First-principles data

formula  space group  case  functional  remark  result  expt.
LaAu6Si2  P4/mmm  -1.6% biaxial strain parallel to (001)  r2SCAN  -  lattice strain Δd/d0 of the (001) planes 2.697 %  -
Co4Cu3  I4/mmm  -3% uniaxial strain along [100]  MACE-MPA-0 (machine-learned potential)  -  cell volume per atom 11 Å³ per atom  -
TaCu2  Cmcm  -  PET-OMat-S (machine-learned potential)  -  bulk modulus 162 GPa  -
Sc2S2Te  Immm  -  PBEsol  -  hole conductivity effective mass (directional harmonic mean) 0.247 mₑ  -
Co7Al  Fm-3m  +1.6% biaxial strain parallel to (001)  r2SCAN  -  electronic density of states near the Fermi level (within about 0.2 eV) 0.650 states/eV per atom; spin polarization near EF -60.20 %; maximum atom-resolved spin moment 1.890 Bohr magnetons; strain energy 1.432 meV/atom; ⟨σ∥⟩ (tension positive) 1.430 GPa  -
Ca2TaO3  Immm  external pressure of 4 GPa  r2SCAN  -  cell length a 3.094 Å; b-axis lattice constant 4.573 Å; c lattice constant 10.20 Å; theoretical density 7.115 g/cm³; average nearest-neighbor distance 2.272 Å; shortest Ca–neighbor distance in the first coordination shell 2.287 Å  -
Y2InGaC2O2  P3m1  -  HLE17  -  hole conductivity effective mass (directional harmonic mean) 0.644 mₑ  -
Hf2Zr2Al3  P6/mmm  -1% biaxial strain parallel to (0001)  r2SCAN  -  cell volume per atom 19 Å³ per atom  -
YbNi2Ge2  I4/mmm  +1.5% uniaxial strain along [001]  PBEsol  4f levels left out  calculated energy band gap 0.0 eV  unstrained YbNi2Ge2 (I4/mmm): band gap = 0 eV (a metal, no gap)
V2C  P-3m1  -  GFN1-xTB (tight binding)  -  C44 46.89 GPa; Poisson's ratio (Voigt–Reuss–Hill average) 0.280; vL (polycrystal) 5.938 km s⁻¹; polycrystalline shear wave velocity 3.282 km s⁻¹; Debye temperature from elastic wave velocities 491.3 K  VC0.5 (alloy, orthorhombic, Pbcn): Debye temperature = 490 K (calorimetric)
Pb5SSeTe3  R3m  -  SCAN  doubtful: it includes the strain energy of another functional's geometry  E_form -0.3 eV per atom  -
IrAl2  Fm-3m  under uniaxial strain of -1% in the [111] direction  PBEsol  -  electronic density of states near the Fermi level (within about 0.2 eV) 0.421 states/eV per atom; average Fermi velocity 8.428 10⁵ m/s; strain energy 0.741 meV/atom; axial stress under uniaxial loading (tensile positive) -1.356 GPa  -
Ti6Ga2C  Fm-3m  -  PET-OMat-S (machine-learned potential)  -  bulk modulus 127 GPa  -
K2AgAuS2  P-6m2  -  MACE-MPA-0 (machine-learned potential)  doubtful: the cell is unstable against strain in DFT  C44 14.45 GPa; Poisson's ratio (Voigt–Reuss–Hill average) 0.285; vL (polycrystal) 3.459 km s⁻¹; polycrystalline shear wave velocity 1.896 km s⁻¹; Debye temperature from elastic wave velocities 211.8 K  -
NaBaHgBi  F-43m  +0.5% biaxial strain in the (111) plane  r2SCAN  -  strain energy 0.120 meV/atom; ⟨σ∥⟩ (tension positive) 0.170 GPa  -
La3Hg2Sn4  C2/m  -  HSE06  -  E_form -0.7 eV per atom  -